Computed values

1. rock-salt magnesium selenide in Fm3̄m, pressure: 4.5 GPa: PET-OMAD-S (machine-learned potential) mean κ_lat (T = 300 K) 16.04 W/(m·K), Tr(κ_L)/3 at room temperature with zero isotopic mass variance 16.84 W/(m·K)
2. Sr₂Zr₃O₈ in C2/m: r²SCAN cell volume per atom 15.4 Å³ per atom
3. germanous chloride in Pnma: rVV10 (remark: doubtful: it relaxed to a cell whose proportions differ from the given one's by over 8%) cell volume per atom 29.3 Å³ per atom
4. Mg6CuAg in I4/mmm: HSE wavenumber of the lowest-lying optical phonon at the Brillouin zone centre (negative if imaginary) 61.52 cm^-1
5. In3GaTe2SeS in Cm: r²SCAN+D3(BJ) enthalpy of formation -0.54 eV per atom
6. CaAu₂Si₂ in Fmmm: r²SCAN unit cell dimension a 6.113 Å, length of lattice vector b 6.131 Å, lattice constant c 10.06 Å, volumetric mass density 8.635 g/cm³, mean distance to the closest neighbouring atom 2.600 Å, average distance between Ca and its 16 nearest neighbours 3.295 Å
7. MgGaAlSeSTe₂ in P1, +1.5% (010) biaxial strain: GGA-PBEsol (remark: without LO-TO splitting) ω_max(Γ) 391 cm^-1
8. InAl₃Sb₄ in P4̄3m, pressure: 1 GPa: r²SCAN (remark: without LO-TO splitting) ω_max(Γ) 332 cm^-1
9. GeSi₁₀C in P3m1: GGA-PBEsol compression modulus 96 GPa
10. Nb₃Au in P4/mmm: GGA-PBEsol basal-plane resistivity scaling figure of merit (ρ_0λ) 9.194 10⁻¹⁶ Ω m², ρ_0 × λ (∥ c) 8.044 10⁻¹⁶ Ω m²
11. Al₃PSb₂ in I4̄m2, -4.5% biaxial strain parallel to (001), zero out-of-plane strain: PBEsol+D3(BJ) calculated bandgap 0.58 eV
12. LaScGe₂ in Amm2: r²SCAN EPC constant λ 0.666, conduction-electron mean free path at room temperature 2.981 nm
13. CrMo3Ru2 in R-3m, +2.4% biaxial strain in the (11-20) plane, other dimensions held: HSE calculated bandgap 0.00 eV
14. Ti4CN in Cmmm: LAK calculated bandgap 0.00 eV
15. MgMoN₂ in P6₃/mmc, uniaxial strain ε = +2% along [0001]: GGA-PBEsol wavenumber of the lowest-lying optical phonon at the Brillouin zone centre (negative if imaginary) 114.9 cm^-1, one-third of the trace of the high-frequency dielectric tensor 11.36, n_∞ (orientational average) 3.370
16. 211 MAX phase Nb₂AlC: WC D(E) averaged from about 0.2 eV below to about 0.2 eV above E_F 0.405 states/eV per atom
17. Na₂BiInS₄ in P2/m: HSE calculated bandgap 1.89 eV
18. MgNi₂Al in P4/mmm: r²SCAN (remark: without LO-TO splitting) ω_max(Γ) 332 cm^-1
19. La5LuBi2O6 in Cm: HSE enthalpy of formation -2.86 eV per atom
20. VGe2I6 in C2/m: rVV10 enthalpy of formation -0.74 eV per atom
21. ZrO2 in C2/m: HLE17 calculated direct gap E_g,dir 4.770 eV; vs experiment: ZrO2 (monoclinic, P21/c): smallest direct gap 5.3 eV (electron energy loss spectroscopy)
22. Cd₅SSe₂Te₂ in R3m: r²SCAN hole effective mass m_h* harmonically averaged over directions 0.235 m_0
23. LaCr₂Si₂C in P4/mmm, uniaxial strain ε = +1% along [001]: GGA-PBEsol D(E) averaged from about 0.2 eV below to about 0.2 eV above E_F 0.729 states/eV per atom, E(ε) − E(0) 1.139 meV atom⁻¹, longitudinal stress in uniaxial tension (+) or compression (−) 2.510 GPa
24. GaAl₂B₂Sb₅ in R3m, uniaxial strain ε = -0.5% along [0001]: r²SCAN (remark: without LO-TO splitting) ω_max(Γ) 575 cm^-1